{"compound": "Ta2O5", "space_group": "C2/m", "method": "DFT-PBEsol", "volume per atom [Å^3/atom]": 17.9, "measured": "Ta2O5 (Pmmm): volume = 12.73 Å³/atom (diffraction)"}
{"compound": "AlB2N2Sb", "space_group": "Cm", "method": "DFT-HSE06", "calculated band gap [eV]": 0.72}
{"compound": "BiScAlN3", "space_group": "P3m1", "method": "PET-MAD-S 1.6 (machine-learned potential)", "elastic tensor component C44 [GPa]": 100.6, "Hill-averaged Poisson ratio": 0.282, "longitudinal wave velocity of the polycrystalline aggregate [km s⁻¹]": 6.211, "isotropic aggregate V_S [km s⁻¹]": 3.421, "Debye temperature (elastic) [K]": 496.4}
{"compound": "Cu2CdSnO4", "space_group": "P4mm", "method": "rVV10", "remark": "doubtful", "net magnetization [μ_B/atom]": 0.04}
{"compound": "Cs2LiFeF6", "space_group": "P-3m1", "method": "HSEsol", "calculated band gap [eV]": 4.95}
{"compound": "hexagonal La2O3", "space_group": "P-3m1", "method": "DFT-PBE", "remark": "doubtful", "orientationally averaged effective hole mass (harmonic average) [m_0]": 1.898}
{"compound": "LiBr", "space_group": "P63/mmc", "system": "ε_biax = -3% in the (10-10) plane, all other strains zero", "method": "GW (G0W0@PBE)", "calculated minimum direct energy gap [eV]": 7.245, "measured": "unstrained LiBr (Fm-3m): band gap = 7.6 eV"}
{"compound": "WSSe", "system": "2D form", "method": "DFT-PBE", "lattice parameter a [Å]": 3.251, "average nearest-neighbor distance [Å]": 2.465, "distance between the outermost atomic planes [Å]": 3.252, "minimum first-shell coordination distance d_min of W [Å]": 2.427, "maximum distance from W to its first-shell neighbors [Å]": 2.542}
{"compound": "CrPI", "space_group": "P-6m2", "system": "on the lattice of MoPI", "method": "rev-vdW-DF2", "net magnetization [μ_B/atom]": 0.67}
{"compound": "ordered PbZr0.5Hf0.5O3", "space_group": "Pmm2", "method": "DFT (LDA)", "volume per atom [Å^3/atom]": 13.9}
{"compound": "In5PAs2Sb2", "space_group": "Cm", "system": "-1.2% biaxial strain in the (010) plane", "method": "DFT-r2SCAN", "calculated band gap [eV]": 0.22}
{"compound": "TaZn2", "space_group": "Fd-3m", "method": "revPBE", "volume per atom [Å^3/atom]": 15.2}
{"compound": "TaNbO5", "space_group": "P21/m", "system": "+2.25% shear strain between [001] and [010]", "method": "HSE06@PBE", "remark": "doubtful: the step to a band edge, which was taken from another method's bands, may not hold here", "calculated band gap [eV]": 4.00}
{"compound": "Be2YNbSi2", "space_group": "P-3m1", "system": "-1% biaxial strain parallel to (0001)", "method": "DFT-PBEsol", "lattice parameter a [Å]": 3.686, "unit-cell edge length c [Å]": 7.367, "theoretical density [g/cm³]": 4.905, "average nearest-neighbor distance [Å]": 2.347, "minimum first-shell coordination distance d_min of Y [Å]": 2.900, "maximum distance from Y to its first-shell neighbors [Å]": 2.985}
{"compound": "InTe", "space_group": "R3m", "method": "PBE+D3(BJ)", "volume per atom [Å^3/atom]": 35.2, "measured": "InTe (Fm-3m): volume = 29.22 Å³/atom (diffraction)"}
{"compound": "Al", "space_group": "I-43d", "method": "DFT-r2SCAN", "theoretical density [g/cm³]": 2.614, "average nearest-neighbor distance [Å]": 2.761, "lattice parameter a [Å]": 5.903, "average distance from the Al site to its 8 nearest neighbors [Å]": 2.761, "measured": "Al (Fm-3m): density = 2.69 g/cm³ (298 K, pure)"}
{"compound": "ordered In1.5Ga0.5S3", "space_group": "R3", "method": "MS2", "calculated band gap [eV]": 0.66}
{"compound": "Ag3CuAl8", "space_group": "C222", "method": "DFT-r2SCAN", "remark": "doubtful", "electronic density of states near the Fermi level (within about 0.4 eV) [states/eV per atom]": 0.292}
{"compound": "TiC2O6", "space_group": "C222", "method": "PBE+U", "calculated band gap [eV]": 2.83}
{"compound": "LaFeAl2O6", "space_group": "P4/mmm", "method": "DFT-PBEsol", "net magnetization [μ_B/atom]": 0.50}
{"compound": "Pb2SnGe", "space_group": "P-4m2", "method": "DFT-r2SCAN", "elastic tensor component C13 [GPa]": 29.96, "elastic tensor component C33 [GPa]": 53.90, "elastic tensor component C44 [GPa]": 23.61, "Hill-averaged Poisson ratio": 0.297, "longitudinal wave velocity of the polycrystalline aggregate [km s⁻¹]": 2.941, "isotropic aggregate V_S [km s⁻¹]": 1.579}
{"compound": "NiCl2", "space_group": "P-3m1", "method": "rev-vdW-DF2", "volume per atom [Å^3/atom]": 19.4, "measured": "NiCl2 (R-3m): volume = 20.31 Å³/atom (diffraction)"}
{"compound": "ordered Nb0.5Ta0.5W", "space_group": "P4/mmm", "method": "DFT-PBEsol", "formation energy per atom [eV/atom]": -0.07}
{"compound": "PdPt2Ni", "space_group": "Pmmm", "method": "DFT (LDA)", "net magnetization [μ_B/atom]": 0.07}
{"compound": "B13Ge2", "space_group": "R-3m", "method": "DFT-r2SCAN", "formation energy per atom [eV/atom]": 0.34}
{"compound": "Sc3In2AlN6", "space_group": "C2/m", "method": "DFT (LDA)", "remark": "doubtful", "orientationally averaged effective hole mass (harmonic average) [m_0]": 0.661}
{"compound": "TiMoPt3Co3", "space_group": "P-4m2", "method": "revTPSS", "remark": "doubtful: it includes the strain energy of another functional's geometry", "formation energy per atom [eV/atom]": -0.31}
{"compound": "MgNiO2", "space_group": "R-3m", "system": "ε_biax = +2.4% in the (0001) plane, all other strains zero", "method": "rigid-ion Morse (force field)", "E(ε) − E(0) [meV/atom]": 13.65, "average in-plane normal stress (+ tensile, − compressive) [GPa]": 9.185}
{"compound": "YAlO3", "space_group": "Imma", "system": "-2.25% uniaxial deformation along [100], cell otherwise fixed", "method": "GLLB-SC", "remark": "doubtful", "orientationally averaged effective hole mass (harmonic average) [m_0]": 1.061}
{"compound": "AgSn2As2", "space_group": "R-3m", "method": "DFT-r2SCAN", "electronic density of states near the Fermi level (within about 0.2 eV) [states/eV per atom]": 0.319}
{"compound": "Tl2Y2S3O", "space_group": "Pm", "system": "-2% biaxial strain parallel to (001)", "method": "DFT-PBEsol", "orientationally averaged effective hole mass (harmonic average) [m_0]": 0.392, "E(ε) − E(0) [meV/atom]": 7.104, "average in-plane normal stress (+ tensile, − compressive) [GPa]": -2.388}
{"compound": "Ba3ZrTi2O9", "space_group": "P4mm", "system": "-1% biaxial strain parallel to (001)", "method": "DFT-PBEsol", "volume per atom [Å^3/atom]": 13.2}